Simulation summary

When a (100)-oriented monoclinic Ag2AlGaAs2I2 surface (space group C2) (12.3 Å film) is calculated with GGA-PBEsol, the ionization potential is 5.05 eV.
We ran r2SCAN+rVV10 on a sheet of GeBiSbTe4 (space group R3m) (1 layer) (remark: doubtful) and found that its ionization potential is 5.35 eV.
We ran HSE06@PBE on a nanosheet of 2H-SnS2 (4 layers) and found that its ionization potential is 7.17 eV. When SnS2 (P-3m1) is measured, the ionisation energy is 6.44 eV (single crystal, 300 K, slight surface contamination, possible band bending, XPS).
We ran HSE06@PBE on a (001)-oriented scheelite CaWO4 surface (8.6 Å film) and found that its ionization potential is 8.86 eV.
When a (100)-oriented orthorhombic CuBiS2 surface (space group Pnma) (9.2 Å film) is calculated with GGA-PBEsol, the ionization potential is 4.37 eV.
When a (11-20)-oriented rhombohedral InGa4Sb5 surface (space group R3m) (4.4 Å film) is calculated with GGA-PBE, the ionization potential is 4.83 eV.
We ran LDA on the (11-20) surface of Zn5Se4Te (space group R3m) (8.0 Å film) and found that its ionization potential is 5.68 eV.
When a (010)-oriented orthorhombic Sc3InAlN5 surface (space group Imm2) (4.5 Å film) is calculated with vdW-DF, the ionization potential is 3.90 eV.
When the (101) face of argutite (GeO2) (9.7 Å film) is calculated with HSE06@PBE, the ionization potential is 8.75 eV.
When a (11-20)-oriented trigonal MgCd2ZnS4 surface (space group P3m1) (6.0 Å film) is calculated with revPBE+D3(BJ), the ionization potential is 6.03 eV.
We ran RPBE on a (11-20)-oriented trigonal GaAlNP surface (space group P3m1) (6.9 Å film) and found that its ionization potential is 5.17 eV.
When a (100)-oriented tetragonal Ga2Al3As5 surface (space group I-4m2) (8.1 Å film) is calculated with PBE+D3(BJ), the ionization potential is 5.14 eV.
We ran r²SCAN on the (100) surface of Al2O3 (space group Pbcn) (3.5 Å film) and found that its ionization potential is 6.41 eV.
We ran r²SCAN on the (10-11) surface of T2-MgAl2C2 (space group P-3m1) (5.2 Å film) and found that its ionization potential is 3.66 eV.
We ran GGA-PBEsol on a (010)-oriented monoclinic BiSb3Te6 surface (space group Cm) (8.5 Å film) and found that its ionization potential is 4.81 eV.
When a nanosheet of monoclinic SnGeSe2 (space group P21/m) (2 layers) is calculated with GGA-PBEsol, the ionization potential is 4.74 eV.
We ran HSE06@PBE on a nanosheet of rhombohedral InGaSe2 (space group R3m) (4 layers) (remark: doubtful) and found that its ionization potential is 5.86 eV.
When a slab model of the (100) surface of InGaAs2 (about 12 Å thick ({11-20} on the underlying hexagonal axes)) is calculated with PBEsol+D3(BJ), the ionization potential is 5.00 eV.
When a nanosheet of monoclinic TaReS4 (space group Pm) (1 layer) is calculated with r2SCAN+rVV10, the ionization potential is 5.90 eV.
We ran r²SCAN on a (100)-oriented tetragonal Sc3GaN4 surface (space group I4/mmm) (9.0 Å film) and found that its ionization potential is 3.93 eV.
When a nanosheet of 1T-SnSSe (5 layers) is calculated with HSEsol (remark: doubtful), the ionization potential is 5.88 eV.
We ran HSE06@PBE on a nanosheet of hexagonal Hg3AsSe4I (space group P63mc) (1 layer) (remark: doubtful) and found that its ionization potential is 6.26 eV.
We ran rev-vdW-DF2 on a (100)-oriented tetragonal HfO2 surface (14.4 Å film) and found that its ionization potential is 6.02 eV.
We ran HSE06 on the (001) face of altaite (PbTe) (12.9 Å film) and found that its ionization potential is 4.86 eV. As measured, PbTe (Fm-3m) has an ionisation energy of 5 eV (photoemission threshold).
When a (11-20)-oriented rhombohedral CdZnS2 surface (space group R3m) (5.9 Å film) is calculated with LDA, the ionization potential is 6.19 eV.
When a (11-20)-oriented trigonal HgZnSSe surface (space group P3m1) (6.1 Å film) is calculated with HSE06, the ionization potential is 6.33 eV.
We ran HSE06@PBE on a (11-20)-oriented wurtzite MgSe surface (space group P63mc) (8.4 Å film) and found that its ionization potential is 6.91 eV.
When a (010)-oriented orthorhombic ScInN2 surface (space group Pmmn) (9.1 Å film) is calculated with LAK, the ionization potential is 4.28 eV.
When a (11-20)-oriented rhombohedral MgZnTe2 surface (space group R3m) (6.6 Å film) is calculated with GGA-PBEsol, the ionization potential is 5.44 eV.
We ran GGA-PBEsol on the (001) face of rutile (TiO2) (5.9 Å film) and found that its ionization potential is 6.85 eV. In the lab, it shows an ionisation energy of 7.36 eV (single crystal, (001) face, photoelectron spectroscopy).
When a sheet of In3AlGa2Se6 is calculated with GGA-PBE (remark: doubtful), the ionization potential is 6.07 eV.
When a (11-20)-oriented trigonal InAl2P2As surface (space group P3m1) (8.0 Å film) is calculated with GGA-PBEsol, the ionization potential is 5.48 eV.